Within vdW-DF-cx, a sheet of CdCl2 (space group R-3m) (4 layers) is found to have a calculated VBM–CBM gap of 3.72 eV. As measured, bulk CdCl2 (R-3m) has a band gap of 6.4 eV (single crystal, near-normal-incidence reflectance).
Within DFT (PBEsol), the CNZr2 (11-20) surface (space group R-3m) (9.8 Å thin film) is found to have a density of states within about 0.2 eV of the Fermi energy of 0.397 states/eV per atom.
A sheet of Ga2SeS was studied in PBE+D3 (remark: doubtful), where its conduction band minimum below the vacuum level equals 3.71 eV.
Within DFT (PBE), Pb substituting for Ga in a sheet of GaS (1 in 18) (remark: doubtful) is found to have a total magnetic moment per cell of 0.968 μ_B.
the CdN2Si (11-20) surface (space group R3m) (6.3 Å thin film) was studied in DFT (PBEsol), where its conduction band minimum below the vacuum level equals 4.59 eV.
the Al3CuHf2 (010) surface (space group Cm) (4.3 Å thin film) was studied in DFT (PBE), where its density of states within about 0.2 eV of the Fermi energy equals 0.831 states/eV per atom.
GeSi2N4 (space group Pm) was studied in HSE06@PBE, where its calculated largest energy gap near the Fermi level equals 5.278 eV and its calculated E_LUMO − E_HOMO equals 5.278 eV.
A Bi dopant on a Se site in Cd2Mg2SeTe3 (space group Amm2) (site fraction 1/4) was studied in DFT-LDA (remark: doubtful: it includes the strain energy of another functional's geometry), where its ΔE_sub equals 2.64 eV.